First-principles data

At the DFT (PBE) level, Co2FeMnNi4 (Pmm2) (uniaxially strained by -2% along [100]) shows a lattice constant a of 3.503 Å, a lattice constant b of 5.034 Å, a lattice constant c of 5.061 Å, a density of 8.622 g/cm³, a mean distance to the nearest neighbour of 2.486 Å and a shortest distance from Co to its first shell of neighbours of 2.468 Å.
According to DFT (PBE), MgO6Zn5 (Cm) (uniaxially strained by -1.2% along [100]) has a hole mass (harmonic mean over directions) of 0.594 m_e, an energy relative to the unstrained cell of 0.806 meV/atom and a uniaxial stress, positive in tension of -1.411 GPa.
According to MACE-MPA-0 (machine-learned potential), Cl4Cs6O (R-3c) has a volume of 40.8 Å³ per atom. In experiments on it, the volume is 38.18 Å³/atom (diffraction).
According to DFT (r2SCAN), Hf3O8Sn (Immm) (lattice fixed to that of Ti3SnO8) (remark: without LO-TO splitting) has a highest zone-center phonon frequency of 963 cm⁻¹.
At the hybrid DFT (HSE06) level, HfO8Ti3 (Cmmm) shows a calculated smallest direct gap of 3.619 eV.
According to DFT (PBE), rock salt HgS (Fm-3m) (remark: doubtful: it includes the strain energy of another functional's geometry) has an energy relative to the P3221 structure of 151.3 meV/atom.
According to PBE+D3(BJ), As2Sb2SeTe5 (Pm) ((001) biaxial strain, ε = -0.5%) has an energy relative to the unstrained cell of 0.356 meV/atom and a mean in-plane stress, positive in tension of -0.390 GPa.
According to PET-MAD-S 1.6 (machine-learned potential), Al3B3N5P (P3m1) (remark: without LO-TO splitting) has a highest zone-center phonon frequency of 1192 cm⁻¹.